DFT results

We ran r²SCAN+U on MnP3O9 in Cc and found that its magnetisation is 0.26 T.
We ran r2SCAN on Ga₄Co₅La₂ in Fmmm and found that its magnetisation is 0.22 T and its spin polarisation at Fermi level is 12 %.
When neptunium monoantimonide in Fm-3m is calculated with r²SCAN+rVV10, the magnetisation is 0.74 T and the spin polarisation at Fermi level is 50 %.
When orthorhombic perovskite cupric selenite is calculated with r2SCAN, the magnetisation is 0.20 T. Experimentally, CuSeO3 (Pnma) has a saturation moment per atom of 0.14 μB (powder, magnetometry).
When RbFePdF6 in P312 is calculated with r²SCAN+U, the magnetisation is 0.22 T.
When RuIrS4 in P21/c is calculated with r2SCAN, the magnetisation is 0.047 T and the spin polarisation at Fermi level is 26 %.
When Ba12SrAu5 in Immm is calculated with r2SCAN, the magnetisation is 0.015 T and the spin polarisation at Fermi level is 3 %.
We ran r²SCAN+rVV10 on Rb4CrSe4 in P42/nmc and found that its magnetisation is 0.073 T.
We ran r²SCAN+rVV10 on US4I in P-1 and found that its magnetisation is 0.077 T and its spin polarisation at Fermi level is 66 %.
We ran r²SCAN+rVV10 on KAgUS3 in Cmcm and found that its magnetisation is 0.16 T.
When TiNa₂KF₆ in P1 is calculated with r²SCAN+U, the magnetisation is 0.079 T.
When VCs₃OF₅ in I4mm is calculated with r²SCAN+U, the magnetisation is 0.056 T.